Computed values

| Compound | Space group | System | Theory | Remark | Volume [Å³ per atom] | observed |
|---|---|---|---|---|---|---|
| HfZr3O | Pm-3m | - | DFT (PBEsol) | - | 18.1 | - |
| La₄RuIr | Cmmm, No. 65 | - | PET-OMat-S (machine-learned potential) | - | 33.1 | - |
| LaCo₂Ga₂B | P4/mmm, No. 123 | - | DFT (PBEsol) | - | 14.7 | - |
| Ti2AlC MAX phase | P63/mmc | - | optB86b-vdW | - | 13.8 | - |
| HfAu₂ | I4/mmm, No. 139 | - | DFT (r2SCAN) | - | 18.3 | - |
| bcc SF6 | Im-3m | at 4 GPa | HSE06+D3 | doubtful: two programs disagree under rVV10 | 11.6 | SF6 (C2/m) at ambient pressure: volume = 12.64 Å³/atom (diffraction) |
| Ti₃MoNi₂ | P4/mmm, No. 123 | - | hybrid DFT (HSE06) | - | 14.1 | - |
| ordered GaP₀.₈Sb₀.₂ | Imm2, No. 44 | +1% isotropic strain within the (100) plane | PBEsol+D3 | - | 22.0 | - |
| Sc3AlN4 | Pm-3m | -0.75% uniaxial strain along [001] | PET-OMAD-S (machine-learned potential) | - | 10.5 | - |
| Li2CdSnBr6 | R3 | +0.75% biaxial strain in the (10-10) plane | hybrid DFT (HSE06) | - | 28.1 | - |
| CdSiS₃ | R3̄, No. 148 | - | DFT (PBEsol) | - | 18.6 | - |
| LaYSeS | R3m, No. 160 | - | DFT (PBEsol) | - | 23.7 | - |
| HfTiSn | I4mm | - | DFT (r2SCAN) | - | 20.0 | - |
| Hf₆W₃Pd₂Au | Cmmm, No. 65 | - | DFT (PBEsol) | - | 18.0 | - |
| BaPtCdSn₂ | Imm2, No. 44 | - | DFT (r2SCAN) | - | 26.9 | - |
| HgIn₄Sb₄S | R3m, No. 160 | - | HISS | - | 32.8 | - |